Computed values

According to r²SCAN, RbCd2F5 (Immm) has a mean atomic volume of 15 A^3/atom.

At the r2SCAN+rVV10 level, tetragonal rubidium potassium mercury bromide (RbK2Hg2Br7) (I4/mmm) shows a mean atomic volume of 34 A^3/atom.

At the r²SCAN level, tetragonal Pr12Pt7In intermetallic (I4/mcm) shows a mean atomic volume of 27 A^3/atom. Experiment gives Pr12Pt7In (I4/mcm) a volume of 25.96 Å³/atom (diffraction).

According to r2SCAN+rVV10, monoclinic C2H8CaO6P2 (C2/c) has a hole effective mass along [001] of 2.6 m₀ and a hole effective mass along b of 5.1 m₀.

According to r²SCAN, monoclinic Ca2Te3O8 (C2/c) has a bandgap pressure coefficient αP of -37.3 meV/GPa, a computed slope of Eg versus the natural logarithm of volume of 1.05 eV, a computed hydrostatic deformation potential of the lowest direct gap (dE/d ln V) of 1.05 eV and a bulk modulus (K) of 28.1 GPa.

At the r²SCAN level, tetragonal YFeBN (P4/nmm) shows a CIELAB lightness L* of 68, an a* value of 0.00, a b* coordinate in CIELAB colour space of -3 and a chroma in the CIE L*a*b* colour space of 3.

At the r²SCAN level, LaY2Pt (Pnma) shows an ωp of 1.56 eV, an rms band velocity at the Fermi level of 1.95 ×10⁵ m/s, a bulk resistivity × electron mean free path of 42.4 ×10⁻¹⁶ Ω m², a minimum unscreened plasma frequency of 1.37 eV, a maximum plasma frequency of 1.81 eV and a resistivity–mean free path product along the best axis of 33.3 ×10⁻¹⁶ Ω m².

According to r²SCAN, V6AlSn (Pm-3) has an abs. cross section per particle volume (small sphere in water, 400–700 nm) of 11 μm²/μm³ and an abs. cross section per particle volume (small sphere in water, 700–1350 nm) of 4.1 μm²/μm³.

At the r2SCAN+rVV10 level, monoclinic calcium gold antimonide (Ca3Au2Sb2) (C2/m) shows a total DOS at the Fermi energy calculated with SOC of 0.32 per eV per atom.

At the r²SCAN level, orthorhombic La2CuZn3 intermetallic (Fmmm) shows an abs. cross section per particle volume (small sphere in water, 400–700 nm) of 28 μm²/μm³ and an abs. cross section per particle volume (small sphere in water, 700–1350 nm) of 4.2 μm²/μm³.

At the r²SCAN level, monoclinic Sr3Ca2Rh2 intermetallic (C2/m) shows a density of states at the Fermi level of 0.50 per eV per atom.

According to r2SCAN+rVV10, tetragonal gold tin selenide (AuSn5Se4) (I4/mmm) has a closest Au–Sn contact distance of 2.80 Å and a closest Sn–Se contact distance of 2.90 Å.